DFT-PBEsol predicts that tellurium in P3121, no. 152 (at a pressure of 4 GPa) (remark: doubtful) has a ΔH relative to Pm-3m of -14.21 meV atom⁻¹.

PBE+U gives ABW-type CsFeSiO4 a largest local spin magnetic moment μ_spin of 4.250 μB.

PBE+U predicts that Bi4CoNi3O12 in P-1, no. 2 has an E_form of -1.4 eV per atom.

revPBE gives HfTaMo2Si4 in Pmmm, no. 47 a D(E) averaged from about 0.2 eV below to about 0.2 eV above E_F of 0.577 states/eV per atom.

DFT-r2SCAN predicts that B-vanadium(V) oxide in C2/c, no. 15 has a calculated direct gap E_g,dir of 1.714 eV. Experiment gives V2O5 (Pmmn) a smallest direct gap of 2.3 eV (powder, diffuse reflectance).

DFT-PBEsol gives β-sodium disulfide in P63/mmc, no. 194 (-0.5% (0001) biaxial strain) a frequency of the lowest Γ-point optical mode (negative values denote imaginary frequencies) of 63.97 cm⁻¹.

DFT-PBEsol gives tetragonal zirconium dioxide (+1.2% (001) biaxial strain) (remark: without LO-TO splitting) a top zone-centre optical mode of 633 cm⁻¹. When unstrained ZrO2 (tetragonal, P42/nmc) is measured, the highest zone-centre phonon is 648 cm⁻¹ (powder, Raman spectroscopy).

DFT-PBE predicts that Ni6InPb in Pmm2, no. 25 has a lattice constant a of 4.274 angstrom, a lattice parameter b of 5.381 angstrom and a cell length c of 4.642 angstrom.

DFT-PBEsol gives Hg2CdTe3 in P3m1, no. 156 (lattice parameters set to Hg2ZnTe3 values) an average nearest-neighbor distance of 2.757 angstrom and a mean Cd-site bond distance (CN = 4) of 2.754 angstrom.

DFT-r2SCAN predicts that SC16 gallium(III) arsenide (remark: doubtful: it includes the strain energy of another functional's geometry) has a ΔE relative to the NiAs-type structure of -277.5 meV atom⁻¹.

HSE06@PBE predicts that a free-standing 2D crystal of BiSb5Se9 (in-plane uniaxial ε = +2.4%, ⊥ shortest lattice translation) has an ionisation energy of 5.7 eV.

PET-OMat-S (machine-learned potential) gives Fe3Co2Mn in P4/mmm, no. 123 an E_form of 0.0 eV per atom.